Task: estimate the PBE result for Al₆PAs₅ in P3m1.
Answer: electron effective mass 0.38 m_e

Task: estimate the PBEsol result for Pt₂GeSi in Pm.
Answer: volume 15.5 Å³/atom

Task: estimate the PBE result for calcium selenide in Fm3̄m (using the CaS cell parameters).
Answer: mean electronic relative permittivity 5.993, long-wavelength refractive index (mean over directions) 2.448 and birefringence (extraordinary less ordinary index) 0.000
Measurements on unstrained CaSe (B1, Fm-3m) find a refractive index of 2.274 (at 589 nm). Measurements on unstrained CaSe (rock-salt, Fm-3m) find an electronic permittivity of 5.04.

Q: What does r2SCAN give for Cu3Au-type PaIr₃ ((001) in-plane biaxial strain of +2.4%)?
A: The density is 19.47 g/cm³, the mean distance to the nearest neighbour is 2.878 Å, the shortest distance from Pa to its first shell of neighbours is 2.878 Å, the longest distance from Pa to its first shell of neighbours is 2.942 Å and the strain normal to the (001) plane is -2.075 %.

Task: estimate the PBE result for Y₂RuAlO₆ in Fm3̄m (under an applied pressure of 20 GPa).
Answer: computed band gap 0.00 eV

Q: What does rev-vdW-DF2 give for AlB₂N₃ in Fmm2 (under an applied pressure of 0.5 GPa)?
A: The volume is 10.6 Å³/atom.

Task: estimate the MACE-MPA-0 (machine-learned potential) result for GeZrO₄ in Pmmn (remark: doubtful: it relaxed to a cell whose proportions differ from the given one's by over 8%).
Answer: volume 11.4 Å³/atom
Measurements on GeZrO4 (I41/a) find a volume of 10.41 Å³/atom (diffraction).

Task: estimate the r2SCAN result for a two-dimensional (2D) nanosheet of zirconium(IV) sulfide.
Answer: lowest optical phonon at the zone centre (negative if imaginary) 156.5 cm⁻¹

Task: estimate the PBE result for Fe2AlB2 in Cmmm (+1% biaxial strain in the (100) plane).
Answer: density of states within about 0.2 eV of the Fermi level 0.372 states/eV per atom, spin polarisation near the Fermi level -5.78 %, largest spin moment on one atom 1.392 μB, energy relative to the unstrained cell 2.143 meV/atom and mean in-plane stress, positive in tension 3.852 GPa
When unstrained Fe2AlB2 (orthorhombic Fe2AlB2 type, Cmmm) is measured, the ordered moment is 1.4 μB (for Fe, neutron powder diffraction).

Q: What does SevenNet-0 (machine-learned potential) give for Mg₂GeSiO₆ in R3?
A: The volume is 9.6 Å³/atom.

Task: estimate the SevenNet-0 (machine-learned potential) result for Zr₂CSn MAX phase ((0001) in-plane biaxial strain of -0.75%).
Answer: volume 18.1 Å³/atom

Task: estimate the PBEsol result for a two-dimensional (2D) nanosheet of Ge₂SSe (ΔL/L0 = +2% along the in-plane direction orthogonal to a shortest lattice vector, other dimensions clamped).
Answer: ionization potential 4.54 eV

Q: What does PBE give for CuTlO₂ in R3̄m (using the NaTlO₂ cell parameters)?
A: The density of states within about 0.2 eV of the Fermi level is 0.760 states/eV per atom and the mean Fermi velocity is 2.607 10⁵ m/s.

Q: What does PBEsol give for GeSi7 in Amm2 (+1% uniaxial strain along [001])?
A: The longest distance from Ge to its first shell of neighbours is 2.399 Å and the mean transverse strain is -0.278 %.

Q: What does rSCAN give for CdZnS₂ in P3m1?
A: The computed smallest direct gap is 1.828 eV.

Q: What does r2SCAN give for BaCaTi₂O₆ in P4/mmm (-1.6% [110] uniaxial strain)?
A: The energy relative to the unstrained cell is 3.132 meV/atom and the uniaxial stress, positive in tension is -4.920 GPa.